Formula & Space group & Case & Functional & Remark & Result & measured \\
\hline
orthorhombic scandium aluminum nitride ScAlN$_{2}$ & Pmmm, #47 & under +1.6% of biaxial strain in the (100) plane ({110} on the underlying cubic axes) & PBEsol & - & lattice constant a 3.015 Å; lattice constant b 3.082 Å; lattice constant c 4.379 Å & - \\
Mg5In & P-62m & neutral In-on-Mg antisite (next to 2 In and 10 Mg), 36-atom cell & r2SCAN & - & density of states within about 0.4 eV of the Fermi level 0.370 states/eV per atom & - \\
monoclinic Bi$_{3}$SbTe$_{6}$ & Cm, #8 & - & PBE+D3(BJ) & - & calculated gap between filled and empty levels 0.174 eV & - \\
titanium niobium oxide TiNbO$_{4}$ & - & (100) slab, about 10 Å thick ({110} on the underlying tetragonal axes), with S for the outermost O & AM05 & - & calculated band gap 0.00 eV & - \\
cubic platinum nickel silicide PtNiSi & F-43m, #216 & - & PBEsol & - & density of states within about 0.2 eV of the Fermi level 0.512 states/eV per atom; mean Fermi velocity 5.676 10⁵ m/s; shear modulus (Hill average) 46.34 GPa; Young's modulus (Hill average) 129.5 GPa; elastic constant C11 249.8 GPa; elastic constant C12 189.2 GPa & - \\
pyrite-type NiS$_{2}$ & Pa-3, #205 & neutral Ni monovacancy (VNi), 24-atom cell & PBEsol & - & density of states within about 0.4 eV of the Fermi level 0.671 states/eV per atom & - \\
Pt2NiCu9 & P4/mmm & Au substituting for Cu (site 4 of 4), 11.1% Au & TPSS & doubtful & density of states within about 0.4 eV of the Fermi level 0.460 states/eV per atom & - \\
L10 NiFe & P4/mmm & (110) surface, 8.7 Å film & PBE & - & net moment 1.72 μB per atom & - \\
tetragonal W-Ni compound WNi$_{4}$ & I4/m, #87 & (110) surface plane, 12.0 Å film & PBE & - & density of states within about 0.2 eV of the Fermi level 0.987 states/eV per atom & - \\
Sn2STe & Cm & (010) surface, 8.5 Å film & LDA & doubtful: it includes the strain energy of another functional's geometry & surface energy 0.36 J/m² & - \\
tetragonal manganese antimonide Mn$_{2}$Sb & P4/nmm, #129 & (100) surface plane, 3.9 Å film & PBEsol & not the ground state & mean distance to the nearest neighbour 2.631 Å; distance between the film's outermost nuclei 2.890 Å; shortest distance between two atoms 2.613 Å & - \\
Ti-Pt compound TiPt$_{3}$ & - & (111) slab, about 9 Å thick & rVV10 & - & density of states within about 0.2 eV of the Fermi level 0.506 states/eV per atom & - \\
Na$_{3}$PS$_{4}$ & - & (001) slab, about 14 Å thick (on the ordered crystal's own axes), with O for the outermost S & HSE06@PBE & - & calculated smallest direct gap 3.346 eV & - \\
hexagonal tantalum vanadium nitride TaVN$_{2}$ & P-6m2, #187 & (11-20) surface plane, 4.3 Å film & PBE & - & density of states within about 0.2 eV of the Fermi level 1.029 states/eV per atom & - \\
pyrite-type CuS$_{2}$ & - & neutral Cu monovacancy (VCu), 24-atom cell, S-rich & PBE & - & defect formation energy 0.57 eV & - \\
orthorhombic SiO$_{2}$ & Pna2$_{1}$, #33 & - & non-SCC DFTB (tight binding) & - & volume 13.9 Å³ per atom & SiO2 (P3221): volume = 12.56 Å³/atom (298 K, diffraction) \\
rhombohedral yttrium scandium chloride YScCl$_{6}$ & R3, #146 & - & PBE+D3(BJ) & without LO-TO splitting & top optical phonon 315 cm⁻¹ & - \\
monoclinic SiGe$_{2}$N$_{4}$ & P2$_{1}$/m, #11 & - & PBEsol & - & volume 11.7 Å³ per atom & - \\
orthorhombic Cs-Ag-Bi compound Cs$_{2}$AgBi & Cmcm, #63 & - & HSE06@PBE & - & calculated band gap 1.24 eV & - \\
orthorhombic SbP & Aem2, #39 & atomically thin sheet, 4 layers & LDA & doubtful & density of states within about 0.2 eV of the Fermi level 0.121 states/eV per atom & - \\
orthorhombic Nb-Mo compound NbMo$_{5}$ & Cmmm, #65 & - & PBEsol & - & volume 15.6 Å³ per atom & - \\
hexagonal lanthanum nickel iodide La$_{2}$Ni$_{2}$I & P-6m2, #187 & (11-20) surface plane, 6.1 Å film & r2SCAN & - & work function 3.10 eV & - \\
rhombohedral Cd$_{2}$I$_{3}$Cl & R-3m, #166 & neutral Cd monovacancy (VCd) (next to 2 Cl and 4 I), 24-atom cell, from the pure elements & MACE-MPA-0+D3(BJ) (machine-learned potential) & - & defect formation energy 3.02 eV & - \\
tetragonal Li-Sn compound Li$_{2}$Sn$_{5}$ & P4/mbm, #127 & (100) surface plane, 5.1 Å film & PBEsol & - & density of states within about 0.2 eV of the Fermi level 0.442 states/eV per atom & - \\
BP & - & neutral B antisite on the P site (BP) in a sheet, 32-atom cell, P-rich & MACE-MPA-0+D3(BJ) (machine-learned potential) & - & defect formation energy 1.74 eV & - \\
B2 RbBr & - & (110) surface plane, 11.5 Å film & PBE+D4 & - & electron affinity 1.48 eV & - \\
trigonal Ag-Cu compound AgCu$_{2}$ & P-3m1, #164 & (10-10) surface plane, 11.7 Å film & PBEsol+D3(BJ) & doubtful: it includes the strain energy of another functional's geometry & surface energy 2.05 J/m² & - \\
In2AsSb & P3m1 & - & PBE & - & volume 33.0 Å³ per atom & - \\
orthorhombic BiSbS$_{2}$Br$_{2}$ & Pmn2$_{1}$, #31 & - & PBE+D3(BJ) & - & mean electron mass 0.40 electron masses & - \\
tetragonal cesium rubidium calcium arsenide Cs$_{4}$RbCa$_{2}$As$_{3}$ & I4/mmm, #139 & - & PET-MAD-S 1.6+D3(BJ) (machine-learned potential) & - & bulk modulus 21 GPa & - \\
In6Se3Te2S & Cm & sheet, 1 layer & PBE+D3(BJ) & - & cleavage energy 0.30 J/m² & - \\
tetragonal Ti-Cu-Al compound TiCuAl$_{4}$ & P4/nmm, #129 & (100) surface plane, 6.1 Å film & LDA & doubtful: it includes the strain energy of another functional's geometry & surface energy 1.25 J/m² & - \\